Calculated properties

DFT (PBEsol) gives chalcopyrite zinc silicon diarsenide (remark: doubtful) a mean electron effective mass of 0.34 electron masses.
PET-OMat-S (machine-learned potential) predicts that LiCuAl₂Se₄ (space group I4̄, No. 82) has an elastic constant C44 of 32.17 GPa, a Poisson's ratio (Hill average) of 0.298, a longitudinal speed of sound in a polycrystal of 4.502 km/s, a transverse speed of sound in a polycrystal of 2.414 km/s and an elastic Debye temperature of 283.2 K.
r2SCAN meta-GGA gives LuScMn₂Ru₂Si₂Ge₂ (space group C222, No. 21) (1 + 1 superlattice) a volume of 16.1 Å³ per atom.
r²SCAN+D3(BJ) predicts that 3R-NbSe2 (space group R3m) has a lattice constant a of 3.458 Å, a lattice constant c of 19.15 Å, a density of 6.299 g/cm³, a mean distance to the nearest neighbour of 2.597 Å and a mean distance from Se to its 3 nearest neighbours of 2.598 Å. Experimentally, it has a = 3.45 Å (3R). Experimentally, NbSe2 (hexagonal, P63/mmc) has a density of 6.3 g/cm³ (298 K).
DFT-LDA gives ordered Mg₀.₅Zn₀.₅O (space group P3m1, No. 156) (2 + 2 superlattice) a volume of 11.6 Å³ per atom.
N12 gives CuInSeS (space group I212121) (1 + 1 superlattice) a formation energy of -0.40 eV per atom.
r2SCAN meta-GGA predicts that MnPtNi2 (space group I-4m2) (remark: not the ground state) has a density of 12.00 g/cm³, a mean distance to the nearest neighbour of 2.616 Å, a lattice constant a of 3.716 Å, a lattice constant c of 7.365 Å and a mean distance from Mn to its 12 nearest neighbours of 2.620 Å.
OFR2 gives Ta2Pd5Ir5 (space group P2/c) (2 + 2 superlattice) (remark: doubtful: it includes the strain energy of another functional's geometry) a formation energy of -0.34 eV per atom.
PET-OMat-S (machine-learned potential) predicts that VCrGaC (space group P3̄m1, No. 164) has a formation energy of -0.36 eV per atom.
HSE06+D3(BJ) gives LiTlBr₂Cl₂ (space group Cm, No. 8) (1 + 1 superlattice) a formation energy of -1.18 eV per atom.
MACE-MPA-0 (machine-learned potential) gives SrCaMg₄In₂O₂ (space group P4/mmm, No. 123) (1 + 1 superlattice) an elastic constant C44 of 41.39 GPa and a Poisson's ratio (Hill average) of 0.287.
HSE06 hybrid DFT predicts that MgZnC₂N₄ (space group R3̄m, No. 166) (1 + 1 superlattice) has a calculated band gap of 4.23 eV.
HSE12 gives a sheet of GaTeSiAs (two layers, turned 180°, Te over As) (remark: doubtful) an ionization potential of 6.04 eV.
HSE06+BSE predicts that InBiV₂O₈ (space group P2/c, No. 13) (2 + 2 superlattice) has a binding energy of the lowest direct exciton of 0.606 eV.
DFT-LDA gives MgZnSn₂Sb₄ (space group P222₁, No. 17) (2 + 2 superlattice) (remark: doubtful: it includes the strain energy of another functional's geometry) a formation energy of -0.05 eV per atom.
HSE06 hybrid DFT gives cesium tetrachloroaurate(III) (space group C2/c, No. 15) a mean distance from Cs to its 10 nearest neighbours of 3.718 Å.
HSE06 hybrid DFT gives Ba₂AlGaSn₂H₂ (space group P3m1, No. 156) (1 + 1 superlattice) a volume of 24.3 Å³ per atom.
r2SCAN meta-GGA predicts that CaCu₂O₃ (space group Pmmn, No. 59) has a density of states within about 0.4 eV of the Fermi level of 0.278 states/eV per atom.
rVV10 gives TaNbS (space group P4mm, No. 99) (1 + 1 superlattice) a density of states within about 0.4 eV of the Fermi level of 0.594 states/eV per atom, a shear modulus (Hill average) of 54.95 GPa, a Young's modulus (Hill average) of 135.6 GPa, a Poisson's ratio (Hill average) of 0.233, a longitudinal speed of sound in a polycrystal of 4.087 km/s and a transverse speed of sound in a polycrystal of 2.410 km/s.
RPA@PBEsol gives Fe2Ga (space group P-3m1) (remark: doubtful: it includes the strain energy of another functional's geometry) a formation energy of -0.13 eV per atom.
DFT (PBEsol) gives L12 TiPt₃ (space group Pm3̄m, No. 221) (remark: doubtful: the average over energy may be far from the value at the Fermi level itself, and can even change the other way) a density of states within about 0.4 eV of the Fermi level of 0.765 states/eV per atom.
rigid-ion Morse (force field) predicts that ZrGeO4 (space group I41/amd) has a bulk modulus of 234 GPa. Measurements on ZrGeO4 (I41/a) find a bulk modulus of 238 GPa.
MS2 gives HfPdNiZn (space group F-43m) (remark: doubtful: it includes the strain energy of another functional's geometry) a formation energy of -0.49 eV per atom.
r²SCAN+rVV10 predicts that β-Cr2N (space group P-31m) has a volume of 9.4 Å³ per atom. In experiments on Cr2N (P-31m), the volume is 9.97 Å³/atom (diffraction).